First-principles data

| Compound | Space group | System | Functional | Theoretical smallest direct gap [eV] | expt. |
|---|---|---|---|---|---|
| CuGaPCl | I212121 | - | DFT-PBEsol | 0.868 | - |
| HfSSe | - | sheet | RPBE | 1.688 | - |
| ordered MoTe1.75S0.25 | Cm | under biaxial strain of +3% in the (001) plane, other dimensions fixed | rev-vdW-DF2 | 0.732 | - |
| ordered Sn0.5Ge2.5N4 | R-3m | - | DFT-PBE | 1.380 | - |
| 4H-silicon carbide | P63mc | ε_biax = -1.5% in the (0001) plane | GW (G0W0 from PBEsol) | 4.272 | unstrained SiC (3C, F-43m): smallest direct gap 6.0 eV (298 K) |
| GeSi2N4 | Pm | +1.6% biaxial strain in the (001) plane, other dimensions held | PBE0@PBE | 5.592 | - |
| GaAlAs2 | Pmn21 | - | HSE03 | 1.634 | - |
| titanium orthosilicate | P2 | - | WC | 3.986 | - |
| 2H-SnS2 | P-3m1 | +2% uniaxial strain along [1-100] | hybrid DFT (HSE06) | 2.235 | unstrained SnS2 (P-3m1): smallest direct gap 2.88 eV (optical measurement) |
| rhombohedral sodium hexafluoroarsenate | R-3 | - | DFT (LDA) | 4.931 | - |
| RbLiTa2O6 | Amm2 | on the lattice of KLiTa2O6 | HSE06@PBE | 4.605 | - |
| ordered InSb0.25As0.75 | P3m1 | ε_biax = -1.6% in the (0001) plane | PBEsol0 | 0.747 | - |
| AlBNP | P3m1 | - | LAK | 2.016 | - |
| wurtzite AlSb | P63mc | - | revPBE+D3(BJ) | 1.139 | AlSb (zincblende, F-43m): smallest direct gap 2.22 eV (298 K, electroreflectance) |
| Sc2Cu2S3Se | C2 | uniaxial strain ∥ [100]: -3% | PBE0 | 3.016 | - |
| wurtzite indium(III) arsenide | P63mc | - | PBE0 | 1.270 | InAs (wurtzite, P63mc): band gap 0.48 eV (nanostructure, 10 K, polarized photocurrent spectroscopy) |